{"formula": "monoclinic F2 K3 N4 Rb1", "sg": "Cm, monoclinic", "case": "at 15 GPa", "xc": "HSE06 hybrid DFT", "calculated electronic band gap [eV]": 0.00}
{"formula": "orthorhombic B4 N1 P3", "sg": "Imm2, orthorhombic", "case": "+3% biaxial strain parallel to (010), zero out-of-plane strain", "xc": "evGW@r2SCAN", "calculated electronic band gap [eV]": 1.15}
{"formula": "orthorhombic Nb1 P1 S1", "sg": "Immm, orthorhombic", "xc": "GGA-PBEsol", "calculated electronic band gap [eV]": 0.00, "measured": "band gap 0 eV (a metal, no gap)"}
{"formula": "tetragonal ordered Cd₀.₅Hg₀.₅S", "sg": "I4̄2d, tetragonal", "case": "+1.5% biaxial strain parallel to (100)", "xc": "RS-DDH", "calculated electronic band gap [eV]": 1.07}
{"formula": "monoclinic Al1 La1 S1 Se1", "sg": "Pm, monoclinic", "xc": "GGA-PBEsol", "calculated electronic band gap [eV]": 0.64}
{"formula": "cubic F6 In2 Mg1 Zn1", "sg": "Fm3̄m, cubic", "xc": "GGA-PBEsol", "calculated electronic band gap [eV]": 2.63}
{"formula": "cubic ordered Hf₀.₅Zr₀.₅Pd₂", "sg": "F4̄3m, cubic", "xc": "HSE06 hybrid DFT", "calculated electronic band gap [eV]": 0.00}
{"formula": "orthorhombic lanthanum scandate", "sg": "Pnma, orthorhombic", "xc": "evGW0@PBEsol", "calculated electronic band gap [eV]": 7.22, "measured": "band gap 6.0 eV (onset of optical conductivity)"}
{"formula": "tetragonal Ag1 Co2 Ta1", "sg": "P4/mmm, tetragonal", "xc": "WC", "calculated electronic band gap [eV]": 0.00}
{"formula": "ZnO", "sg": "P42/mnm", "xc": "B1WC", "calculated electronic band gap [eV]": 2.19, "measured": "ZnO (P63mc): band gap 3.4 eV (298 K)"}
{"formula": "VIr5", "sg": "P4/mmm", "case": "on the lattice of VPt5", "xc": "TM", "calculated electronic band gap [eV]": 0.00}
{"formula": "AuAlS2", "sg": "I-42d", "xc": "mBJ", "calculated electronic band gap [eV]": 1.67}